r2SCAN+SOC run on NaCl-type plutonium arsenide, (110) slab, 12.2 Å thick finished: workfunction = 3.20 eV
DFT (r2SCAN) run on open-framework silicon (Si24) [Cmcm, orthorhombic], substitutional Ag (Ag_Si) (site 1 of 3), 2.78% Ag doping finished: maximum atom-resolved spin moment = 0.092 μ_B
hybrid DFT (HSE06) run on PtCu3 [Pm-3m] finished: density of states within about 0.4 eV of the Fermi energy = 0.284 states/eV per atom
hybrid DFT (HSE06) run on Co2Ga2Sn [P-3m1, trigonal] finished: density of states within about 0.4 eV of the Fermi energy = 0.491 states/eV per atom, Voigt–Reuss–Hill shear modulus = 63.93 GPa, modulus of elasticity (Hill average) = 167.7 GPa, elastic stiffness coefficient c11 = 237.0 GPa, elastic stiffness coefficient c12 = 106.5 GPa, elastic stiffness coefficient c13 = 88.11 GPa
CHGNet 0.3.0 (machine-learned potential) run on VAu3 [P63/mmc, hexagonal], (0001) slab, 6.9 Å thick (remark: not the ground state) finished: E_surf = 0.40 J m-2
DFT (LDA) run on IrCuO4 [I41md], neutral Cu-on-Ir antisite, 24-atom cell finished: density of states within about 0.4 eV of the Fermi energy = 0.705 states/eV per atom
DFT (r2SCAN) run on Sr2CoMoO6 [I4/m], La substituting for Sr, 1 in 6 (remark: not the ground state) finished: substitution energy E_sub = -1.44 eV
r2SCAN+D3(BJ) run on AsP [C2/m, monoclinic] finished: computed VBM–CBM gap = 0.00 eV; vs experimental value: AsP (alloy, Cmce): band gap = 0.23 eV (FTIR absorption)
r2SCAN+rVV10 run on L21 TaCo2Al, Ru on the Co site (Ru_Co), sublattice concentration 1/16 finished: density of states within about 0.4 eV of the Fermi energy = 0.216 states/eV per atom, spin polarization P close to the Fermi level = 97.06 %, net spin magnetic moment per cell = 15 μ_B, maximum atom-resolved spin moment = 1.245 μ_B
DFT-PBEsol run on Ga7P4Sb3 [Cm, monoclinic], neutral Sb monovacancy (V_Sb) (site 2 of 3), 42 atoms per supercell, pure elements as reference (remark: doubtful) finished: defect formation energy = 2.00 eV
mTASK run on Sr2Ir4ZnSn3 [P-4m2, tetragonal], neutral Sr monovacancy (V_Sr), supercell size: 30 atoms finished: density of states within about 0.4 eV of the Fermi energy = 0.349 states/eV per atom
DFT-PBEsol run on CoPt8 [I4/mmm, tetragonal] finished: volume = 14.6 Å³ per atom